Calculated properties

HSE06 hybrid DFT run on Ir6Zn3ZrAl2 [No. 71], under biaxial strain of +1.5% in the (100) plane finished: theoretical band gap = 0.00 eV
r2SCAN0 run on Sn6SeTe5 [No. 12], using the Pb6SeTe5 cell parameters finished: theoretical band gap = 0.95 eV
DFT (PBEsol) run on Pb5HgSe6 [No. 12] (remark: doubtful: the gap is so narrow that the bands may be crossed or inverted) finished: theoretical band gap = 0.06 eV
HSE06 hybrid DFT run on Al4NAs2Sb [No. 82] finished: theoretical band gap = 0.66 eV
GW (G0W0@r2SCAN) run on CuPS4 [P-1] finished: theoretical band gap = 2.10 eV
GW (G0W0@r2SCAN) run on chalcopyrite AgGaS2 [No. 122] finished: theoretical band gap = 2.27 eV; vs expt.: band gap = 2.55 eV (chalcopyrite)
HISS run on TiVBr6 [No. 162] finished: theoretical band gap = 1.84 eV
DFT-LDA run on CsZnI3 [Cmc21] (remark: doubtful: it relaxed to a cell whose proportions differ from the given one's by over 8%) finished: theoretical band gap = 2.88 eV
HSE06 hybrid DFT run on V2MoAu [No. 123], using the Ti2MoAu cell parameters finished: theoretical band gap = 0.00 eV
HSE06 hybrid DFT run on W2VSe4Te2 [No. 156] (remark: doubtful) finished: theoretical band gap = 0.37 eV
DD-PBE0 run on MgZnTl2F6 [Fm-3m] finished: theoretical band gap = 6.29 eV
TASK run on InAl2As3 [No. 119] finished: theoretical band gap = 2.32 eV
DFT (PBEsol) run on Y2AuCuGe2 [No. 156] finished: theoretical band gap = 0.00 eV
DD-RSH-CAM run on N [C2221], at 2 GPa finished: theoretical band gap = 14.15 eV; vs expt.: N2 (Pa-3): optical gap = 8.5 eV (film, 6 K, VUV absorption)
PBEsol0 run on Hf3Pt3Ge2C [I-4m2], on the lattice of Ti3Pt3Ge2C finished: theoretical band gap = 1.66 eV
r2SCAN-L run on Ga5P2As3 [I-4m2], on the lattice of In5P2As3 finished: theoretical band gap = 0.00 eV; vs expt.: unstrained GaAs0.6P0.4 (alloy, F-43m): band gap = 1.91 eV (300 K)